{"formula": "Pb₃HgMgTe₅", "sg": "R3m", "xc": "DFT (PBE)", "volume [Å³/atom]": 32}
{"formula": "FeNiB₂", "sg": "Pmc2₁", "xc": "DFT (PBEsol)", "volume [Å³/atom]": 8}
{"formula": "LiNiOS", "sg": "R3m", "xc": "DFT (PBEsol)", "volume [Å³/atom]": 11}
{"formula": "NbTi3C4", "sg": "Pmmm", "case": "+1.2% biaxial strain in the (001) plane", "xc": "GFN1-xTB (tight binding)", "volume [Å³/atom]": 9}
{"formula": "In₂NAs", "sg": "R3m", "case": "biaxially strained by -3% in the (0001) plane", "xc": "PET-OMat-S (machine-learned potential)", "volume [Å³/atom]": 21}
{"formula": "IrSi", "sg": "P2₁3", "xc": "DFT (PBE)", "volume [Å³/atom]": 14, "experimental value": "IrSi (Pnma): volume 13.99 Å³/atom (diffraction)"}
{"formula": "Zr₂SSe₃", "sg": "P3m1", "xc": "GFN1-xTB (tight binding)", "remark": "doubtful: it relaxed to a cell whose proportions differ from the given one's by over 8%", "volume [Å³/atom]": 23}
{"formula": "LaBiTi₂O₆", "sg": "P4/mmm", "case": "external pressure of 12 GPa", "xc": "LAK", "volume [Å³/atom]": 12}
{"formula": "RuNiGeSi", "sg": "P21", "case": "+1% uniaxial strain along [010]", "xc": "PET-OMat-S (machine-learned potential)", "volume [Å³/atom]": 13}
{"formula": "MoP", "sg": "P6₃/mmc", "xc": "SevenNet-l3i5 (machine-learned potential)", "volume [Å³/atom]": 14, "experimental value": "MoP (P-6m2): volume 14.35 Å³/atom (diffraction)"}
{"formula": "Ta₃MnS₆", "sg": "P6₃/mcm", "xc": "MACE-MPA-0 (machine-learned potential)", "volume [Å³/atom]": 18}
{"formula": "Ba2ZrTiO6", "sg": "Amm2", "xc": "MACE-MPA-0 (machine-learned potential)", "volume [Å³/atom]": 15}
{"formula": "cubic Ba₂BiTaO₆", "xc": "DFT (r2SCAN)", "volume [Å³/atom]": 16}
{"formula": "Pd₂GeSi", "sg": "P4/mmm", "case": "external pressure of 8 GPa", "xc": "DFT (PBE)", "volume [Å³/atom]": 15}
{"formula": "B2 ScRu", "sg": "Pm-3m", "case": "at 8 GPa", "xc": "SevenNet-0 (machine-learned potential)", "volume [Å³/atom]": 16, "experimental value": "ScRu (Pm-3m) at ambient pressure: volume 16.43 Å³/atom (diffraction)"}
{"formula": "NiCu", "sg": "P-6m2", "xc": "DFT (PBEsol)", "remark": "doubtful", "volume [Å³/atom]": 11}
{"formula": "NdPd₂Si₂", "sg": "I4/mmm", "case": "biaxially strained by +2.4% in the (001) plane", "xc": "SevenNet-0 (machine-learned potential)", "volume [Å³/atom]": 18}
{"formula": "Sc₃GaN₄", "sg": "Pm", "xc": "PET-OMAD-S (machine-learned potential)", "remark": "doubtful", "volume [Å³/atom]": 13}
{"formula": "Ga₅AlP₆", "sg": "P3m1", "xc": "DFT (PBEsol)", "volume [Å³/atom]": 20}
{"formula": "Co2P", "sg": "Pnma", "case": "-2.25% uniaxial strain along [001]", "xc": "SevenNet-0 (machine-learned potential)", "volume [Å³/atom]": 11, "experimental value": "unstrained Co2P (Pnma): volume 10.92 Å³/atom (diffraction)"}
{"formula": "Ta3Mo3ZnGe", "sg": "R3", "case": "+1.6% uniaxial strain along [0001]", "xc": "PET-OMAD-S (machine-learned potential)", "volume [Å³/atom]": 16}
{"formula": "Ba₂NbTiO₆", "sg": "P4/mmm", "xc": "revPBE", "volume [Å³/atom]": 14}
{"formula": "In₄AlP₂Sb₃", "sg": "R3m", "case": "biaxially strained by +0.75% in the (0001) plane", "xc": "DFT-LDA", "volume [Å³/atom]": 29}
{"formula": "BaCuF₄", "sg": "Cmc2₁", "case": "uniaxial strain ∥ [001]: -2%", "xc": "DFT-LDA", "remark": "doubtful", "volume [Å³/atom]": 13, "experimental value": "unstrained BaCuF4 (Cmc21): volume 14.46 Å³/atom (diffraction)"}
{"formula": "SnZnSeTe", "sg": "Pm", "xc": "DFT (PBE)", "volume [Å³/atom]": 31}
{"formula": "ZrGeTe", "sg": "P4/nmm", "xc": "r2SCAN+rVV10", "volume [Å³/atom]": 22, "experimental value": "volume 21.42 Å³/atom (diffraction)"}
{"formula": "MgZnW2O8", "sg": "P2", "xc": "DFT (PBE)", "volume [Å³/atom]": 11}
{"formula": "Ge₃Si₃N₈", "sg": "C2", "case": "biaxially strained by -1.5% in the (001) plane", "xc": "MACE-MPA-0 (machine-learned potential)", "volume [Å³/atom]": 10}
{"formula": "MgZnO₂", "sg": "C2/m", "case": "biaxially strained by -1.5% in the (001) plane", "xc": "PET-MAD-S 1.6 (machine-learned potential)", "volume [Å³/atom]": 9}
{"formula": "Sn2GeSi5", "sg": "Pm", "case": "+3% biaxial strain in the (100) plane", "xc": "SevenNet-l3i5 (machine-learned potential)", "volume [Å³/atom]": 25}
{"formula": "Nb₂VFe₉", "sg": "P6₃mc", "xc": "DFT (PBE)", "volume [Å³/atom]": 13}
{"formula": "HfSc3N4", "sg": "Pm-3m", "xc": "DFT (PBE)", "volume [Å³/atom]": 11}